Compound  Symmetry  System  experiment  Functional  Remark  Result
tetragonal TiCaO3  -  -2% biaxial strain in the (001) plane  unstrained TiCaO3 (I4/mcm): volume 11.76 Å³/atom (298 K, diffraction)  PET-MAD-S 1.6 (machine-learned potential)  -  volume 10.9 Å³ per atom
WSeTe  Cm, No. 8  +1.6% biaxial strain in the (001) plane, other dimensions held  -  rVV10  -  hole mass (harmonic mean over directions) 1.192 m_e; energy relative to the unstrained cell 4.017 meV/atom; mean in-plane stress, positive in tension 1.590 GPa
V3RuO8  Pmmm, No. 47  -  -  GGA-PBEsol  -  density of states within about 0.4 eV of the Fermi level 0.598 states/eV per atom; spin polarisation near the Fermi level 7.63 %; largest spin moment on one atom 0.238 μB
HfWO4  P4/mmm  -0.75% uniaxial strain along [001]  -  GGA-PBE  -  density of states within about 0.2 eV of the Fermi level 0.651 states/eV per atom
Sr2Zr2P3Cl3  Amm2  at 0.5 GPa  -  PET-OMAD-S (machine-learned potential)  -  volume 23.3 Å³ per atom
HfNiSi  F-43m  -  -  GGA-PBE  doubtful  static dielectric constant 24.3
MgGeSi2N4  I-4, No. 82  at 4 GPa  -  GGA-PBEsol  -  volume 11.1 Å³ per atom
SnWS4  I-4, No. 82  -  -  GGA-PBEsol  -  electron effective mass 0.84 electron masses